Simulation summary

We ran r²SCAN on CuSi2O5 [Imma] (remark: the magnetic order is undecided) and found that its largest atomic moment is 0.71 μB, its magnetisation is 0.07 T and its lead of parallel spins over the best other order is 0.0 meV per magnetic atom.
When LaFePt4 [Cmmm] is calculated with r²SCAN, the largest atomic moment is 3.32 μB, the magnetisation is 0.40 T, the size of the spin polarisation at Fermi level is 23 % and the lead of parallel spins over the best other order is 30 meV per magnetic atom.
We ran r²SCAN on Fe3Ni [Pm-3m] and found that its largest atomic moment is 3.04 μB, its magnetisation is 2.35 T, its size of the spin polarisation at Fermi level is 64 % and its lead of parallel spins over the best other order is 87 meV per magnetic atom.
When Ti2ReO6 [P4_2/mnm] is calculated with r²SCAN (remark: the magnetic order is undecided), the largest atomic moment is 0.53 μB, the magnetisation is 0.00 T, the size of the spin polarisation at Fermi level is 0.0 % and the lead of parallel spins over the best other order is -4 meV per magnetic atom.
When double perovskite La2CoTiO6 is calculated with PBE, the largest atomic moment is 2.45 μB, the magnetisation is 0.00 T and the lead of parallel spins over the best other order is -13 meV per magnetic atom. In the lab, it shows an ordered moment of 2.88 μB (for Co, 1.5 K, neutron powder diffraction).
When ZnMn2N2 [I4/mmm] is calculated with r²SCAN, the largest atomic moment is 3.46 μB, the magnetisation is 0.00 T, the size of the spin polarisation at Fermi level is 0.0 % and the lead of parallel spins over the best other order is -70 meV per magnetic atom.
When Na2BaMn(PO4)2 [P-3m1] is calculated with r²SCAN+U (remark: the magnetic order is undecided), the largest atomic moment is 4.27 μB, the magnetisation is 0.00 T and the lead of parallel spins over the best other order is -2 meV per magnetic atom.
We ran r²SCAN on Y3Co2 [Pnnm] and found that its largest atomic moment is 1.47 μB, its magnetisation is 0.06 T, its size of the spin polarisation at Fermi level is 22 % and its lead of parallel spins over the best other order is -23 meV per magnetic atom.
We ran r²SCAN on TiV2S4 [C2/m] and found that its largest atomic moment is 1.92 μB, its magnetisation is 0.00 T and its size of the spin polarisation at Fermi level is 0.0 %.
We ran r²SCAN+U on Mn2TaMoO6 [R3] and found that its largest atomic moment is 4.18 μB, its magnetisation is 0.70 T and its lead of parallel spins over the best other order is -66 meV per magnetic atom.
When K2Cu3F11 [Immm] is calculated with r²SCAN, the largest atomic moment is 1.07 μB and the magnetisation is 0.00 T.
We ran PBE on Li2MnSn [Fm-3m] and found that its largest atomic moment is 4.00 μB, its magnetisation is 0.00 T, its size of the spin polarisation at Fermi level is 0.0 % and its lead of parallel spins over the best other order is -4 meV per magnetic atom.
When EuLu2O4 [Cmcm] is calculated with r²SCAN, the largest atomic moment is 6.63 μB, the magnetisation is 0.00 T, the size of the spin polarisation at Fermi level is 0.0 % and the lead of parallel spins over the best other order is -4 meV per magnetic atom. Measurements on EuLu2O4 (Pnma) find a saturation moment per atom of 1 μB (powder, in a saturating field, 1.8 K, SQUID magnetization to 5 T).
We ran r²SCAN on Sr3Mn3W2O12 [C2] and found that its largest atomic moment is 4.16 μB, its magnetisation is 0.00 T and its lead of parallel spins over the best other order is -21 meV per magnetic atom.
When Ta2Co2NiSi [C2/m] is calculated with r²SCAN, the largest atomic moment is 0.37 μB, the magnetisation is 0.21 T, the size of the spin polarisation at Fermi level is 16 % and the lead of parallel spins over the best other order is 13 meV per magnetic atom.
When LiMn2SnSe4 [I-42m] is calculated with PBE, the largest atomic moment is 3.96 μB, the magnetisation is 0.00 T, the size of the spin polarisation at Fermi level is 0.0 % and the lead of parallel spins over the best other order is -26 meV per magnetic atom.